Within LDA+U, the Li₃SmBi₂ (10-10) surface (#164) (4.1 Å film) is found to have a DOS within ~0.2 eV of E_F of 0.598 states/eV per atom, a DOS spin polarization near E_F of 0.12 % and a maximum local spin moment of 5.757 Bohr magnetons.
A sheet of W2Mo3S4Se6 (Cm) (1 layer) was studied in HSE06+D3(BJ), where its ionization potential equals 5.84 eV.
Within rMS-RPBEl, a neutral Ca vacancy in CaRhGeSi2 (I4mm) (25-atom cell, from the pure elements) (remark: doubtful: it includes the strain energy of another functional's geometry) is found to have a ΔE_f of 3.29 eV.
Within BEEF-vdW, a neutral titanium-on-beryllium antisite in B2 BeTi (64-atom cell, Be-rich) (remark: doubtful) is found to have a ΔE_f of 2.06 eV.
Neutral hydrogen at an interstitial site in FrYPo₂ (#194) (32-atom cell) was studied in mBEEF (remark: doubtful: the moment doesn't fit the electron count, so bands are partly filled on this k-mesh), where its net magnetic moment of the simulation cell (spin only) equals 0.781 Bohr magnetons and its maximum local spin moment equals 0.099 Bohr magnetons.
W₄Pt₄AgAu₃ (#107) was studied in PET-MAD-S 1.6 (machine-learned potential), where its highest phonon frequency at q = 0 for the cell used in the calculation equals 194.4 cm-1 and its mixing energy relative to WPtAg and WPtAu in the P4/nmm structure equals -3.270 meV per atom.
Within PBEsol, holmium nickel borocarbide (HoNi₂B₂C) (#139) is found to have an average volume per atom of 10.5 A^3/atom.
Within B1WC, a neutral oxygen vacancy (next to 3 Mg and 1 Ti) in Mg₄TiSiO₈ (#12) (28-atom cell) is found to have a calculated largest spacing between adjacent energy levels near the Fermi level of 2.552 eV and a calculated energy gap between occupied and unoccupied states of 1.106 eV.
Within HISS, the CdZn₂S₂Te (11-20) surface (#156) (8.1 Å film) is found to have an electron affinity χ of 3.50 eV.
RuPtZnAl (#216) was studied in HSE06 (remark: doubtful: it includes the strain energy of another functional's geometry), where its formation energy per atom equals -0.79 eV atom⁻¹.
A gallium dopant on an aluminum site in Ti₆Al₂N (#164) (1 in 6) was studied in LDA (remark: doubtful: it includes the strain energy of another functional's geometry), where its substitutional energy equals -0.31 eV.
A silicon dopant on an arsenic site (site 1 of 2) in In₃Ga₃P₄As₂ (#1) (1 in 6) was studied in HSE06, where its calculated largest spacing between adjacent energy levels near the Fermi level equals 0.583 eV and its calculated energy gap between occupied and unoccupied states equals 0.000 eV.
Within r2SCAN+rVV10, CoRh₃Te₄Br₄ (#160) is found to have a formation energy per atom of -0.58 eV atom⁻¹.
A neutral chlorine vacancy (site 1 of 3) in BaGdCl₅ (#15) (28-atom cell, from the pure elements) was studied in SevenNet-l3i5 (machine-learned potential), where its ΔE_f equals 2.67 eV.
Within HSE06, a titanium dopant on a vanadium site (site 3 of 3) in Ba₂V₃O₉ (#4) (1 in 6) is found to have a calculated largest spacing between adjacent energy levels near the Fermi level of 3.398 eV, a calculated energy gap between occupied and unoccupied states of 3.398 eV, a net magnetic moment of the simulation cell (spin only) of 1 Bohr magnetons and a maximum local spin moment of 0.792 Bohr magnetons.
Within PET-OMat-S (machine-learned potential), the TiTaC (11-20) surface (#156) (7.6 Å film) is found to have a specific surface energy of 2.84 J m-2.
the Np₂Pd₂In (100) surface (#127) (7.5 Å film) was studied in PBEsol (remark: not the ground state), where its mean nearest-neighbor separation equals 2.820 Å, its film thickness (nucleus to nucleus) equals 6.022 Å and its minimum nearest-neighbour distance equals 2.805 Å.
Within HSE06, a cadmium dopant on a magnesium site (next to 6 Mg, 4 Sr and 2 Zn) in SrMg₄Zn (#51) (1 in 16) is found to have a DOS within ~0.4 eV of E_F of 0.414 states/eV per atom.
the V₈Co (110) surface (#139) (18.5 Å film) was studied in LDA (remark: doubtful: it includes the strain energy of another functional's geometry), where its specific surface energy equals 3.14 J m-2.
Within PBEsol, CaAu2Al (R-3m) is found to have a stiffness matrix element C13 of 39.69 GPa, a stiffness matrix element C33 of 54.21 GPa, a stiffness matrix element C44 of 23.42 GPa, a Poisson's ratio (Voigt–Reuss–Hill average) of 0.298, a longitudinal acoustic velocity (polycrystalline average) of 3.300 km s⁻¹ and a transverse sound velocity v_t of the polycrystalline aggregate of 1.770 km s⁻¹.
La₄Ti₃O₁₂ (#148) was studied in HSE06, where its average volume per atom equals 12.2 A^3/atom. Measurements on it find a volume of 12.33 Å³/atom (diffraction).
A neutral tungsten vacancy (site 3 of 3) in Hf₃Ti₂W₃C₄ (#156) (48-atom cell, from the pure elements) was studied in optPBE-vdW (remark: doubtful: it includes the strain energy of another functional's geometry), where its ΔE_f equals 1.59 eV.
Within r2SCAN+D3(BJ), the (010) surface of Ba6O5F (C2/m) (5.8 Å film) is found to have a specific surface energy of 1.27 J m-2.
Within r²SCAN, the Pt₃Cu₄ (11-20) surface (#160) (5.3 Å film) is found to have a specific surface energy of 2.02 J m-2.
A film, in (101) orientation, of Ta₅W₄Zn (about 13 Å thick ({510} on the underlying cubic axes), with Nb for the outermost Ta) was studied in PBEsol, where its mean nearest-neighbor separation equals 2.700 Å, its thickness excluding van der Waals radii equals 11.67 Å and its shortest interatomic distance between a substituted site and the remainder of the film equals 2.592 Å.
Ti₃Ir (#71) was studied in r²SCAN, where its DOS within ~0.2 eV of E_F equals 0.984 states/eV per atom and its average electron speed at the Fermi level equals 2.910 10⁵ m/s.
the TiTe₄ (110) surface (#124) (13.7 Å film) was studied in mBEEF (remark: doubtful: it includes the strain energy of another functional's geometry), where its specific surface energy equals 0.13 J m-2.
A neutral magnesium-on-rhodium antisite in Mg₄RhPd₂Au (#166) (32-atom cell) was studied in r²SCAN, where its average nearest-neighbor outward relaxation at the defect site equals 0.138 Å and its largest atomic shift in the host crystal equals 0.152 Å.
the Mg₅Pt₆In (001) surface (#71) (12.5 Å film) was studied in optPBE-vdW, where its specific surface energy equals 1.54 J m-2.
Neutral hydrogen at an interstitial site in SrGa₆ (#123) (28-atom cell) was studied in r²SCAN, where its largest atomic shift in the host crystal equals 0.031 Å.
the elpasolite Rb₂NaCrF₆ (110) surface (8.9 Å film) was studied in PBEsol, where its electron affinity χ equals 2.74 eV.
Within PBEsol, Sr₂CoGe₂O₇ (#113) is found to have an a-axis length of 8.129 Å and a length of lattice vector c of 5.310 Å. Experiment gives it a = 8.162, c = 5.31 Å (2.5 K, powder neutron diffraction).